Simulation summary

[r2SCAN meta-GGA] tetragonal Hf2IrB2 [P4/mbm]: volume = 12.8 Å³ per atom
[an optimally tuned hybrid with spin-orbit coupling] Cs2NaBiCl6 [Fm-3m]: computed band gap = 5.19 eV; vs experimental value: optical gap = 3.42 eV (UV-vis absorption)
[r2SCAN meta-GGA] ThSbS [P4/nmm]: magnetic moment = 0.00 μB per atom
[r2SCAN meta-GGA] BeCO3 [P3121], gap: HSE06, wavelength: 589, thickness: 500: computed Kane energy of the transition across the least direct gap = 0.00 eV
[DFT (PBEsol)] hexagonal CoTe [P63/mmc]: volume = 16.7 Å³ per atom
[r²SCAN+U] tetragonal TiVF8 [P4/mmm]: largest atomic moment = 0.76 μB, magnetisation = 0.00 T, lead of parallel spins over the best other order = -28 meV per magnetic atom
[DFT (PBE)] tetragonal LiAgO [I4/mmm]: density = 5.29 g/cm³, energy above competing phases = 3 meV/atom, cohesive energy = 3.45 eV/atom
[r²SCAN+rVV10] trigonal Tl6SnI10 [P-31m]: volume = 37.3 Å³ per atom
[r²SCAN+rVV10] O1-CoO2 [P-3m1]: density = 5.22 g/cm³, cohesive energy = 4.61 eV/atom
[r²SCAN+U] tetragonal Li2ZnGeO4 [I-42m], no spin: formation energy = -2.10 eV per atom
[r2SCAN meta-GGA] monoclinic CaSc2ThO6 [P21/m]: computed least direct gap = 4.51 eV
[r²SCAN+rVV10] rhombohedral CaBe4SiAs2 [R-3m]: computed band gap = 0.13 eV